Calculated properties

[PBEsol] rhombohedral KNbO3 (R3m): cell volume per atom = 12.8 Å³ per atom [experiment: KNbO3 (P4mm): volume = 12.98 Å³/atom (diffraction)]
[PBE] thiospinel Sc2MnS4, -0.8% strain applied along the [001] axis: D_calc = 3.048 g/cm³, average distance from each atom to its closest neighbor = 2.455 Å, shortest Sc–neighbor distance in the first coordination shell = 2.583 Å, longest Sc–X distance (X = first-shell neighbor) = 2.590 Å, average transverse strain = 0.341 % [experiment: unstrained Sc2MnS4 (spinel, Fd-3m): density = 3.03 g/cm³]
[LDA] CdTa2O6 (P42/mnm): electron band mass = 1.33 m_e
[MACE-MPA-0 (machine-learned potential)] CdCu3SnSiO8 (R3m): lowest zone-centre optic mode frequency (negative when imaginary) = 68.31 cm^-1
[MACE-MPA-0 (machine-learned potential)] Pd2Ni2SiGe3 (Pm), under biaxial strain of +3.6% in the (001) plane, other dimensions fixed: strain energy per atom = 29.09 meV atom⁻¹, direction-averaged in-plane stress σip (positive for tension) = 7.985 GPa
[PBE] Hg6Si2O7, atomically thin sheet, uniaxially strained by +2.4% along a shortest lattice vector, transverse dimensions unchanged: average distance from each atom to its closest neighbor = 1.839 Å, thickness d from the bottommost to the topmost atom = 4.382 Å, shortest Hg–neighbor distance in the first coordination shell = 2.105 Å, longest Hg–X distance (X = first-shell neighbor) = 2.154 Å
[PBE] NiZnNI (R3m): cell volume per atom = 17.8 Å³ per atom
[PET-OMat-S (machine-learned potential)] hcp Co (P63/mmc), -0.8% biaxial strain in the (0001) plane: strain energy per atom = 1.600 meV atom⁻¹, direction-averaged in-plane stress σip (positive for tension) = -2.955 GPa
[PET-MAD-S 1.6 (machine-learned potential)] ordered Ga0.5Al0.5N (P3m1): cell volume per atom = 10.9 Å³ per atom
[r2SCAN] Y2GeSiO7 (Cm), lattice fixed to that of In2GeSiO7: theoretical minimum direct band gap = 5.547 eV
[PET-MAD-S 1.6 (machine-learned potential)] BePbAs2 (R3m): bulk elastic modulus = 57 GPa
[r2SCAN] LiNbO3 (P4/mbm) (remark: doubtful: it includes the strain energy of another functional's geometry): E − E(Pm-3m) = -72.02 meV atom⁻¹
[PBE+U] BiFeO3 (P4mm), lattice fixed to that of BiRuO3: net magnetization = 0.99 μB per atom [experiment: BiFeO3 (perovskite): saturation moment per atom = 0.01 μB (in a saturating field, 5 K, weak ferromagnetism of canted antiferromagnet, epitaxial film, SQUID magnetometry)]
[SevenNet-l3i5 (machine-learned potential)] LiVF4 (I41md): cell volume per atom = 11.5 Å³ per atom
[PBEsol] SnSi3C4 (P-43m), -3.6% uniaxial strain along [111]: theoretical minimum direct band gap = 1.591 eV
[PBE+D3(BJ)] TiPtS4 (P2/m): unit cell dimension a = 5.438 Å, b = 3.480 Å, unit-cell edge length c = 5.763 Å, D_calc = 5.655 g/cm³, average distance from each atom to its closest neighbor = 2.406 Å, conventional unit-cell parameter β = 91.84 degrees